Simulation summary

[r2SCAN+rVV10] lanthanum zinc chloride La2Zn3Cl12 (space group C2/c, monoclinic): energy of formation = -2.05 eV/atom
[r2SCAN+rVV10] ZrGe8Si3Se24 (space group P1), (010) surface: surface energy = 0.54 J/m2
[hybrid DFT (HSE06)] SnSb2Te4 (space group R-3m): calculated band gap = 0.31 eV
[DFT (r2SCAN)] V3AsN (space group Cmcm, orthorhombic): largest atomic moment = 0.93 μB, magnetisation = 0.00 T, size of the spin polarisation at Fermi level = 0.00 %, lead of parallel spins over the best other order = -15 meV per magnetic atom
[hybrid DFT (HSE06)] silver thiophosphate (Ag3PS4) (space group Pmn21, orthorhombic): volume = 22.0 Å³/atom; vs measured: volume = 21.32 Å³/atom (diffraction)
[DFT (r2SCAN)] C15 Co2Hf: bulk modulus = 184 GPa; vs measured: bulk modulus = 167 GPa
[r2SCAN+rVV10] Hg10GdLiSe4S8 (010) surface (space group P1, triclinic): surface energy = 0.32 J/m2
[r2SCAN+U+rVV10] Mo9O23F8 (space group P1, triclinic): net moment = 0.00 μB/atom